{"formula": "Ag₂CdSiTe₂Se₂", "sg": "C2", "xc": "G₀W₀@r²SCAN (with r²SCAN's spin-orbit coupling added)", "calculated lowest direct G₀W₀ quasiparticle gap including SOC [eV]": 1.29, "calculated ΔE_g (direct minus fundamental, SOC-corrected G0W0) [eV]": 0.00}
{"formula": "Sr₁₁Sb₁₀", "sg": "Immm", "xc": "r²SCAN+rVV10", "formation energy [eV per atom]": -1.20}
{"formula": "TlDyTe₄", "sg": "P4/nbm", "xc": "r²SCAN+rVV10", "ρ [g cm⁻³]": 7.42, "energy relative to competing phases [meV/atom]": 5}
{"formula": "Hg2ZnTe3", "sg": "Cc", "xc": "the study of doping limits (r²SCAN+rVV10, against HSE06's band edges)", "n-type Fermi-level limit below E_C [eV]": -0.20, "p-type Fermi-level pinning energy above the valence-band maximum [eV]": -0.47}
{"formula": "WTe₃O₁₂ (001) surface", "sg": "P1̄", "xc": "r²SCAN", "E_ads(H) on an anion [eV]": -2.33}
{"formula": "Cu₂MgSnTe₄", "sg": "I4̄2m", "case": "interstitial chlorine atom", "xc": "the study of a defect (r²SCAN+rVV10, against HSE06's band edges)", "defect formation energy at mid-gap under the most favorable growth conditions [eV]": 2.60, "interstitial E_f at E_F = E_g/2 (elemental chemical potential) [eV]": 0.24}
{"formula": "YRh₃P₂ (001) surface", "sg": "C2/m", "xc": "r²SCAN", "surface energy [J m⁻²]": 1.75}
{"formula": "LiPdBi (110) surface", "sg": "F4̄3m", "xc": "r²SCAN", "surface energy [J m⁻²]": 0.68}
{"formula": "Cu27Se20", "sg": "R3m", "xc": "r²SCAN+rVV10", "mean atomic volume [Å3/atom]": 18.2}
{"formula": "Zr₁₅N₁₆", "sg": "P1̄", "xc": "r²SCAN", "crystal elongation from the Wulff construction": 1.01, "ECS flatness": 1.02, "fraction of the Wulff shape covered by the predominant {hkl} family [%]": 34, "average surface energy of the equilibrium crystal shape [J m⁻²]": 1.543, "formation energy ΔE_f for a 5 nm crystallite [eV per atom]": -1.736, "sphericity of the Wulff shape": 0.81}
{"formula": "AuAsO4", "sg": "C2/c", "xc": "G₀W₀@r²SCAN", "calculated difference between the direct and fundamental G0W0 band gaps without excitonic effects [eV]": 0.05}
{"formula": "Na₂AgAlP₂", "sg": "Ibam", "xc": "r²SCAN+rVV10", "formation energy [eV per atom]": -0.54}
{"formula": "BiGe3Te6", "sg": "P-1", "xc": "r²SCAN+rVV10", "rigidity modulus [GPa]": 14, "modulus of elasticity [GPa]": 34}
{"formula": "FeAl₂O₄", "sg": "I4₁/amd", "xc": "r²SCANh", "formation energy [eV per atom]": -2.82, "observed": "FeAl2O4 (Fd-3m): formation enthalpy -2.954 eV/atom (298 K, Barin's thermochemical tables)"}
{"formula": "MnOCl", "sg": "P2₁/m", "xc": "HSE06", "calculated direct gap E_g^dir [eV]": 2.60}
{"formula": "SrBi₃ (111) surface", "sg": "Pm3̄m", "xc": "PBEsol", "surface energy [J m⁻²]": 0.47}
{"formula": "B3 MgS", "xc": "r²SCAN", "vertical energy gap from the conduction band edge to the next band up [eV]": 4.44, "closest approach in energy of the top valence band to the next lower band around the VBM [eV]": 0.00, "hole effective mass in the lightest direction [m₀]": 1.58, "highest hole effective mass in any crystal direction [m₀]": 1.58, "magnitude of the exchange splitting of the valence band edge [eV]": 0.00, "energy separation between the highest and second-highest valence bands at the VBM k-point [eV]": 0.00}
{"formula": "triclinic KGdMo₂O₈ (001) surface", "xc": "r²SCAN", "surface energy [J m⁻²]": 0.24}
{"formula": "Sc₁₀Sb₃Te₃", "sg": "P6̄2m", "xc": "r²SCAN+rVV10", "magnetic moment [Bohr magnetons per atom]": 0.00}
{"formula": "γ-TeO₂", "xc": "HSE06", "magnetic moment [Bohr magnetons per atom]": 0.00}
{"formula": "Sr₅Ge₃", "sg": "I4/mcm", "xc": "r²SCAN", "magnetic moment [Bohr magnetons per atom]": 0.00}
{"formula": "TlSbCl₄", "sg": "P2₁/c", "xc": "r²SCAN+rVV10", "formation energy [eV per atom]": -1.13}
{"formula": "CuCrO₄", "sg": "Cmcm", "xc": "HSE06", "calculated bandgap [eV]": 3.12}
{"formula": "M'-GdTaO₄", "xc": "HSE06", "mean atomic volume [Å3/atom]": 12.7, "observed": "volume 12.61 Å³/atom (diffraction)"}